| Crystal | Symmetry | experimental value | Functional | Remark | Top optical phonon [cm-1] |
|---|---|---|---|---|---|
| SnFeZnLaO6 | Pc | - | r2SCAN+U | without LO-TO splitting | 712 |
| Y2SeS2 | Immm | - | r2SCAN+rVV10 | without LO-TO splitting | 313 |
| NaHoNiWO6 | P21 | - | r2SCAN+U | without LO-TO splitting | 860 |
| Sn2Dy2O7 | Fd-3m | - | r²SCAN | without LO-TO splitting | 749 |
| Si | Ia-3 | Si (Fd-3m): highest zone-centre phonon 520 cm⁻¹ (Raman scattering) | r²SCAN | without LO-TO splitting | 454 |
| LaBa2SbO6 | Fm-3m | - | r²SCAN | has imaginary modes; without LO-TO splitting | 750 |
| N-Nb2O5 | C2/m | Nb2O5 (H, P2/m): highest zone-centre phonon 995 cm⁻¹ (298 K) | r²SCAN | has imaginary modes; without LO-TO splitting | 1016 |
| HfMnSr2O6 | I4/m | - | r2SCAN+U | without LO-TO splitting | 823 |
| La2MgNiO6 | C2/m | - | r2SCAN+U | without LO-TO splitting | 703 |
| ScGd3O6 | R-3 | - | GGA-PBEsol | without LO-TO splitting | 607 |
| V3CAs | Cmcm | - | r²SCAN | has imaginary modes; without LO-TO splitting | 758 |
| Ca2CuRh3O8 | Cm | - | PBEsol+U | without LO-TO splitting | 624 |
| NbSnO4 | Cm | - | r²SCAN | without LO-TO splitting | 815 |
| Ga2CaSe4 | Cccm | - | r2SCAN+rVV10 | without LO-TO splitting | 297 |
| PbO2 | I41/amd | PbO2 (P42/mnm): highest zone-centre phonon 653 cm⁻¹ (Raman) | r²SCAN | without LO-TO splitting | 624 |
| Cr(N2H5)2(SO4)2 | P-1 | - | r2SCAN+rVV10 | without LO-TO splitting | 3421 |
| Sn2Hg3Cs2S8 | P-1 | - | r2SCAN+rVV10 | without LO-TO splitting | 355 |
| Cd2OTe | I-42d | - | r²SCAN | without LO-TO splitting | 413 |
| Ca2P2O7 | C2/m | - | r²SCAN | without LO-TO splitting | 1105 |
| TaO5P | Cc | - | r²SCAN | without LO-TO splitting | 1171 |
| Sr2CaP2O8 | R-3m | - | r²SCAN | has imaginary modes; without LO-TO splitting | 1108 |
| In3CuSe5 | P1 | - | r2SCAN+rVV10 | without LO-TO splitting | 231 |
| SeO2 | Cc | - | r2SCAN+rVV10 | without LO-TO splitting | 958 |
| ZnKB3O6 | P-1 | - | r²SCAN | without LO-TO splitting | 1471 |
| RhCaTeO6 | P312 | - | r²SCAN | without LO-TO splitting | 680 |
| AlLaO3 | Cmcm | - | r²SCAN | without LO-TO splitting | 909 |
| Sr3MgSb2O9 | P-3m1 | - | r²SCAN | has imaginary modes; without LO-TO splitting | 814 |
| CrO3 | P21/c | - | r2SCAN+rVV10 | without LO-TO splitting | 1099 |
| K(H3PO4)(H2PO4) | P21/c | - | r²SCAN | without LO-TO splitting | 3151 |
| In2Mg5 | Ibam | - | r²SCAN | without LO-TO splitting | 280 |
| SrGe2P2 | P42mc | - | r²SCAN | without LO-TO splitting | 369 |
| NiNaK2F6 | I4/mmm | - | r2SCAN+U | without LO-TO splitting | 639 |